- ZrSe2 [No. 160]: optB86b-vdW density of states within about 0.4 eV of the Fermi energy 0.552 states/eV per atom
- Ni3Bi [No. 221]: optPBE-vdW density of states within about 0.4 eV of the Fermi energy 0.824 states/eV per atom
- TaNbAs4 [P2/m], 1 + 1 superlattice: HSE06 calculated band-gap energy 0.00 eV
- SbTeSe [No. 12]: PET-MAD-S 1.6 (machine-learned potential) Γ-point frequency of the computational cell's topmost phonon branch 218.5 1/cm
- TaSi2 [No. 62]: LAK (remark: doubtful: it includes the strain energy of another functional's geometry) ΔHf -0.28 eV per atom [experiment: TaSi2 (P6222): formation enthalpy = -119.3 kJ/mol (298 K)]
- MnPtNi6 [P4/mmm], 2 + 2 superlattice: r2SCAN density of states within about 0.4 eV of the Fermi energy 0.835 states/eV per atom, spin polarisation in the vicinity of the Fermi level -56.26 %, maximum site-projected spin moment 3.665 μB, orbital moment of the most magnetic element 0.013 μB
- SrHgBi [No. 186]: PET-MAD-S 1.6 (machine-learned potential) (remark: doubtful: it relaxed to a cell whose proportions differ from the given one's by over 8%) ΔHf -0.64 eV per atom
- Ti2CoSb [P21/m]: LDA density of states within about 0.4 eV of the Fermi energy 0.884 states/eV per atom
- Ti2HfTaC2N2 [No. 12], 2/2 superlattice: r2SCAN mean nearest-neighbour (NN) distance of hafnium for a coordination number of 6 2.241 Å, mean nearest-neighbour (NN) distance of tantalum for a coordination number of 6 2.209 Å
- Y4N [No. 15]: PBEsol ΔHf -0.52 eV per atom
- Al2PBi [No. 166]: PBEsol density of states within about 0.4 eV of the Fermi energy 0.387 states/eV per atom
- Ti2Pd3Pt3 [No. 166], 1/1 superlattice: MS-B86bl (remark: doubtful: it includes the strain energy of another functional's geometry) ΔHf -0.85 eV per atom
- Sc2Ru3Co [No. 166]: PBEsol magnetic moment per atom 0.08 μB per atom
- ZrNi2Si2 [No. 139]: PBEsol+DMFT maximum PM-phase persistent d-shell moment 0.061 μB, max. d-shell μ_inst 0.966 μB, mass enhancement m*/m 1.144
- MgY3C [No. 221]: MACE-MPA-0 (machine-learned potential) ΔHf -0.24 eV per atom
- CrSCl, 2D sheet: LDA maximum site-projected spin moment 2.750 μB
- CeAgGe [No. 186]: PBEsol maximum site-projected spin moment 0.799 μB [experiment: ordered moment = 1.6 μB (for Ce, neutron powder diffraction)]
- FeRhPt [No. 107]: PBEsol (remark: not the ground state) density of states within about 0.4 eV of the Fermi energy 1.251 states/eV per atom, spin polarisation in the vicinity of the Fermi level 14.12 %, maximum site-projected spin moment 2.601 μB, magneto-crystalline anisotropy energy per atom (positive values indicate an easy axis) 0.352 meV per atom, volumetric magnetocrystalline anisotropy Kmc (positive for easy axis, negative for easy plane) 4.236 MJ/m³, orbital moment of the most magnetic element 0.059 μB
- bcc Pd: PBEsol density of states within about 0.4 eV of the Fermi energy 1.239 states/eV per atom
- ZrTaV4 [No. 216], 1/1 superlattice: PET-MAD-S 1.6 (machine-learned potential) G_Hill 43.12 GPa, Young's modulus (Voigt–Reuss–Hill average) 116.7 GPa, Γ-point frequency of the computational cell's topmost phonon branch 246.5 1/cm, ν_VRH 0.353, vL (polycrystal) 4.763 km/s, aggregate shear-wave velocity VS 2.271 km/s
- Ti2Cr [I4/mmm]: AM05 density of states within about 0.4 eV of the Fermi energy 1.646 states/eV per atom
- Pb3NBi [No. 194]: PET-OMAD-S (machine-learned potential) ΔHf 0.25 eV per atom
- K4ZnCdPbSn [Cm]: HSE06 lattice parameter a 8.538 Å, b 11.03 Å, c-axis lattice parameter 6.450 Å, ρ 3.610 g/cm^3, average nearest-neighbor distance 3.215 Å, β (conventional cell) 91.13 degrees
- InBiTeSe [R3m], 1 + 1 superlattice: PET-OMAD-S+D3(BJ) (machine-learned potential) G_Hill 16.90 GPa, Young's modulus (Voigt–Reuss–Hill average) 44.95 GPa, Γ-point frequency of the computational cell's topmost phonon branch 125.8 1/cm, ν_VRH 0.330, vL (polycrystal) 2.905 km/s, aggregate shear-wave velocity VS 1.463 km/s
- Mg2Ga2S5, 2D sheet: rVV10 VBM depth below vacuum 5.69 eV
- LaZnSi [I41md]: PET-MAD-S 1.6 (machine-learned potential) G_Hill 34.89 GPa, Young's modulus (Voigt–Reuss–Hill average) 87.69 GPa, stiffness matrix element C11 104.3 GPa, stiffness matrix element C12 39.75 GPa, stiffness matrix element C13 33.17 GPa, stiffness matrix element C33 120.2 GPa
- CeSnO4 [P4/nmm], 2 + 2 superlattice: r²SCAN+D3(BJ)-ATM V/N 12.1 Å³ per atom
- SiGe [No. 4], 4/4 superlattice: HSE06 calculated band-gap energy 1.46 eV [experiment: Si0.5Ge0.5 (alloy, amorphous): optical gap = 1.45 eV (film, hydrogenated a-Si,Ge:H, about 50 at.% Ge, glow discharge, Tauc plot)]
- Pd5Ru [No. 65]: GAM V/N 15.6 Å³ per atom
- BaSrGaNbO6 [No. 216], 1/1 superlattice: r2SCAN V/N 12.7 Å³ per atom
- Cu2C2N2SeS [No. 156], 1/1 superlattice: MACE-MPA-0 (machine-learned potential) V/N 18.9 Å³ per atom
- BaSrSe4Te2 [No. 4], 2/2 superlattice: r2SCAN ΔHf -1.19 eV per atom